Ti2Ir2Co2CdGa (P-4m2), on the lattice of Ti2Ir2Co2ZnGa
functional: r2SCAN meta-GGA
net spin moment: 0.15 Bohr magnetons per atom

tetragonal Rb$_{2}$CoF$_{4}$ (I4/mmm), alternating spin-up and spin-down (110) planes
functional: HSE06 hybrid DFT
net spin moment: 0.00 Bohr magnetons per atom

trigonal CsInVCl$_{6}$ (P312), ↑↑↓↓
functional: DFT (PBEsol)
net spin moment: 0.00 Bohr magnetons per atom

orthorhombic CoNi$_{4}$Cu$_{3}$ (Cmmm)
functional: DFT-LDA
net spin moment: 0.42 Bohr magnetons per atom

tetragonal Ac$_{2}$CrAlO$_{6}$ (P4/mmm)
functional: r2SCAN+SOC
remark: not the ground state
net spin moment: 0.30 Bohr magnetons per atom

CoB4O7 (Cmcm), spins alternating (001) planes
functional: r2SCAN meta-GGA
net spin moment: 0.00 Bohr magnetons per atom

CuNi2IO6 (R3)
functional: DFT (PBEsol)
remark: doubtful: the cells may be in different spin or electronic states, so their differences needn't come from the stated change
net spin moment: 0.20 Bohr magnetons per atom

L12 Fe3Pt (Pm-3m), +1% biaxial strain in the (111) plane, other dimensions held
functional: DFT (PBEsol)
net spin moment: 2.12 Bohr magnetons per atom
experiment: unstrained Fe3Pt (Cu3Au (L1_2) type, ordered, Pm-3m): saturation moment per atom = 2.2 μB (extrapolated to 0 K, magnetization)

cubic ZrCo$_{4}$Cu (F-43m), noncollinear tetrahedral spin configuration
functional: DFT-LDA
net spin moment: 0.00 Bohr magnetons per atom

orthorhombic Fe$_{3}$Pt$_{2}$PdNi$_{2}$ (Pmmm)
functional: r2SCAN-L
net spin moment: 1.42 Bohr magnetons per atom

rhombohedral V$_{6}$Pt$_{7}$ (R-3m)
functional: r2SCAN meta-GGA
remark: doubtful
net spin moment: 0.28 Bohr magnetons per atom

WCo (Pm-3m)
functional: MGGAC
remark: not the ground state
net spin moment: 1.18 Bohr magnetons per atom

D019 Fe$_{3}$Ge, +−+− spin arrangement
functional: mBEEF
net spin moment: 0.00 Bohr magnetons per atom
experiment: Fe3Ge (hexagonal DO19, P63/mmc): saturation moment per atom = 1.637 μB (5 K, VSM magnetometry)

rhombohedral Ba$_{2}$CoB$_{2}$O$_{6}$ (R-3m)
functional: SCAN
net spin moment: 0.27 Bohr magnetons per atom

cubic Ba$_{2}$LaCoO$_{6}$ (Fm-3m), under biaxial strain of -1% in the (001) plane
functional: GAM
net spin moment: 0.20 Bohr magnetons per atom

rhombohedral TiGaO$_{3}$ (R3c)
functional: r2SCAN meta-GGA
net spin moment: 0.20 Bohr magnetons per atom